According to SCAN, a neutral vacancy on the osmium sublattice (V(Os)) in Ba2OsH6 [Fm-3m] (36-atom supercell) has a calculated widest DOS gap near the Fermi level EF of 2.214 eV and a calculated energy of the lowest unoccupied state relative to the highest occupied state of 0.000 eV. At the DFT-PBEsol level, P substituting for Te (site 1 of 2) in Sc4AsTe3 [I4/mmm] (1 in 12) shows a ΔE_sub of -0.70 eV. At the DFT (LDA) level, a (001) slab of Ni2SnAs [Pmmn] (thickness t = 19.5 Å) shows a density of states within about 0.2 eV of the Fermi energy of 0.594 states/eV per atom. According to PET-MAD-S 1.6 (machine-learned potential), a (100) slab of TaNb2Ru5 [Pbam] (thickness t = 5.4 Å) has a surface energy σ of 3.03 J/m2. According to DFT-r2SCAN, CrRuIrGa [F-43m] (remark: not the ground state) has a density of states within about 0.2 eV of the Fermi energy of 0.143 states/eV per atom, a spin polarization around the Fermi energy of 66.13 %, a G_Hill of 136.7 GPa, a Hill-averaged Young's modulus of 346.9 GPa, a c11 of 389.6 GPa and a c12 of 181.4 GPa. According to DFT-r2SCAN, a (110) slab of CoNi3Al3 [Imm2] (thickness t = 10.5 Å) has a net magnetization of 0.25 μB/atom. At the DFT-PBEsol level, VMo3B4 [Pm] shows an atomic volume of 9.9 Å³ per atom. At the DFT-HSE06 level, NdH3O3 [P6_3/m] shows a largest local spin magnetic moment μ_spin of 2.937 μ_B. At the DFT-PBEsol level, a neutral sulfur antisite on the boron site (S(B)) in CuBSSe [I2_12_12_1] (32-atom host supercell, chemical potentials taken from the elemental phases) shows a formation energy E_f of 2.97 eV. According to DFT-r2SCAN, LaRhPdGa2 [P4/nmm] has an a-axis lattice constant of 4.367 angstrom and a unit-cell edge length c of 10.05 angstrom. According to r²SCAN-L, bismuth at the tungsten position (Bi(W)) (next to 1 C and 5 N) in NbW3CN3 [Cm] (1/9 substitution) (remark: doubtful: it includes the strain energy of another functional's geometry) has a ΔE_sub of 4.72 eV. At the DFT (LDA) level, a (100) slab of Y2Sb [P4/nmm] (thickness t = 11.0 Å) shows a WF of 3.53 eV. At the PET-MAD-S 1.6 (machine-learned potential) level, Rb2Au2SeTe [Amm2] shows an atomic volume of 36.2 Å³ per atom. At the TM level, Na substituting for Hf in HfSiO4 [I41/amd] (1 in 6) (remark: doubtful: the moment doesn't fit the electron count, so bands are partly filled on this k-mesh) shows a total magnetization of the cell of 2.78 μ_B and a largest local spin magnetic moment μ_spin of 0.403 μ_B. At the DFT-r2SCAN level, gallium at the carbon position (Ga(C)) in KAgCO3 [Ibca] (1/4 substitution) shows an a-axis lattice constant of 5.780 angstrom, a length of lattice vector b of 5.866 angstrom, a unit-cell edge length c of 21.14 angstrom, a mean dopant–neighbour distance over the 3 closest atoms of 1.770 angstrom and a relative change in mean atomic volume of 3.539 %. According to DFT-HSE06, ThCd2 [P6/mmm] has a density of states within about 0.4 eV of the Fermi energy of 0.640 states/eV per atom. At the SOGGA level, a (110) slab of Fe4Pt3Ni [P4/mmm] (thickness t = 9.4 Å) shows a density of states within about 0.2 eV of the Fermi energy of 0.835 states/eV per atom, a spin polarization around the Fermi energy of -54.97 % and a largest local spin magnetic moment μ_spin of 3.094 μ_B. According to r²SCAN+SOC, YScAuAg [P4mm] has an atomic volume of 21.4 Å³ per atom. When LuVO4 (I41/amd) is measured, the optical gap is 3.76 eV (at an unstated temperature, by optical absorption, on a single crystal). According to HISS, scheelite-type LuVO4 [I41/a] has a calculated energy gap of 5.07 eV. At the rVV10 level, TaMoS3Te [Pm] shows a density of states within about 0.4 eV of the Fermi energy of 0.379 states/eV per atom. According to LAK, a neutral palladium interstitial (Pd(i)) in K2PdS2 [Cmc2_1] (30-atom host supercell, chemical potentials taken from the elemental phases) (remark: doubtful: it includes the strain energy of another functional's geometry) has a formation energy E_f of 1.19 eV. At the DFT-PBEsol level, a neutral vacancy on the aluminum sublattice (V(Al)) in PdAl4Si [I4_1/amd] (48-atom host supercell, chemical potentials taken from the elemental phases) shows a formation energy E_f of 1.21 eV. According to DFT-PBEsol, Pd2CdIn5 [Amm2] has a density of states within about 0.4 eV of the Fermi energy of 0.319 states/eV per atom. At the TASK level, a (10-10) slab of Zr3CuAl3Si2 [P-62m] (thickness t = 17.4 Å) shows a density of states within about 0.2 eV of the Fermi energy of 0.410 states/eV per atom.